Calculated properties

HSE06+D3(BJ) run on trigonal HfNbSe2Te2 (P-3m1), cell parameters taken from HfTiSe2Te2 finished: calculated energy band gap = 0.00 eV
DFT-r2SCAN run on tetragonal BaMg4Ga2Pb (P4/mmm) finished: minimum optical phonon frequency ω_min at the Γ point (imaginary modes negative) = 68.12 cm-1
HISS run on L12 Ni3Pd finished: B0 = 127 GPa
DFT-PBEsol run on tetragonal TiGeO4 (I-4m2), -2.4% (001) biaxial strain (remark: doubtful) finished: phonon thermal conductivity κph in the plane normal to c at 300 K = 19.74 W/(m·K), average κL at 300 K (isotopically pure) = 16.87 W/(m·K)
DFT-r2SCAN run on SnGe9 (R3m) finished: formation energy from the elements = 0.03 eV per atom
DFT-r2SCAN run on tetragonal Fr2KH3 (I4/mmm) finished: crystallographic density Dx = 4.405 g/cm3, average nearest-neighbour interatomic distance = 2.952 Å, lattice constant a = 4.447 Å, lattice parameter c = 18.61 Å, average distance from the K site to its 6 nearest neighbors = 3.031 Å
DFT-PBEsol run on orthorhombic zinc metasilicate (ZnSiO3) (Ibam) finished: low-frequency dielectric constant = 5.7
HLE17 run on trigonal SrPbTeO6 (P312) finished: electron effective mass = 0.57 m_0
DFT-r2SCAN run on low-temperature orthorhombic sodium cyanide (Pmmn) finished: formation energy from the elements = -0.35 eV per atom [observed: NaCN (Fm-3m): formation enthalpy = -87.5 kJ/mol (298 K)]
DFT-r2SCAN run on LaSn2 (Fd-3m), on the lattice of LaIn2 finished: density of electronic states g(E) within roughly 0.2 eV on either side of the Fermi level = 0.700 states/eV per atom, Drude ħω_p (rms average over x, y and z) = 5.018 eV, direction-averaged ρλ = 13.29 10⁻¹⁶ Ω m²
DFT-r2SCAN run on HgTe (P3221), +1.2% shear strain between [11-20] and [0001] (remark: without LO-TO splitting) finished: highest optical phonon frequency at Γ = 177 cm-1 [observed: HgTe (zinc blende, F-43m): highest zone-centre phonon = 116 cm⁻¹ (film, 1.5 K, resonant Raman scattering)]
HSE06+D3(BJ) run on rhombohedral SiAsH (R3m) finished: calculated energy band gap = 2.81 eV
PET-OMat-S (machine-learned potential) run on tetragonal CrNi4 (I4/m) finished: minimum optical phonon frequency ω_min at the Γ point (imaginary modes negative) = 201.2 cm-1
TM run on tetragonal ScRh2NiB (P4/mmm), -1.5% (110) biaxial strain finished: density of electronic states g(E) within roughly 0.2 eV on either side of the Fermi level = 0.063 states/eV per atom, direction-averaged in-plane stress σip (positive for tension) = -5.520 GPa
GW (G0W0 from HSE06) run on H4GeNCl3 (R3) finished: calculated energy band gap = 5.00 eV
RS-DDH run on rhombohedral lanthanum sesquisulfide (La2S3) (R-3) finished: calculated energy band gap = 3.99 eV [observed: La2S3 (phase not stated): band gap = 2.8 eV]
HISS+SOC run on tetragonal K3AuI2 (I4/mmm) finished: minimum optical phonon frequency ω_min at the Γ point (imaginary modes negative) = 21.23 cm-1
DFT (LDA) run on tetragonal AgIn2PSe2 (I-4m2), +1% (001) biaxial strain finished: average volume per atom = 26.4 Å3/atom
DFT-HSE06 run on hexagonal CaMoB4 (P6/mmm) finished: density of electronic states g(E) within roughly 0.2 eV on either side of the Fermi level = 0.182 states/eV per atom, Voigt–Reuss–Hill shear modulus = 203.2 GPa, modulus of elasticity (Hill average) = 458.5 GPa, C11 = 541.3 GPa, C12 = 40.90 GPa, C13 = 79.38 GPa
r2SCAN+SOC run on trigonal InGa5As6 (P3m1), cell parameters taken from InGa5P6 finished: calculated minimum direct energy gap = 0.739 eV
v2-sregTM run on monoclinic Pt2AsP3 (P2_1) finished: electron effective mass = 0.19 m_0
rVV10 run on trigonal ZrWSe2Te2 (P3m1) finished: density of electronic states g(E) within roughly 0.2 eV on either side of the Fermi level = 0.362 states/eV per atom, Voigt–Reuss–Hill shear modulus = 22.18 GPa, modulus of elasticity (Hill average) = 55.26 GPa, C11 = 87.09 GPa, C12 = 19.17 GPa, C13 = 19.32 GPa
MACE-MPA-0 (machine-learned potential) run on monoclinic K2Li2PbO4 (C2/m) finished: average volume per atom = 14.3 Å3/atom
DFT-r2SCAN run on cubic IrPt3 (Pm-3m) finished: density of electronic states g(E) within roughly 0.2 eV on either side of the Fermi level = 1.434 states/eV per atom, Drude ħω_p (rms average over x, y and z) = 8.253 eV, direction-averaged ρλ = 4.171 10⁻¹⁶ Ω m²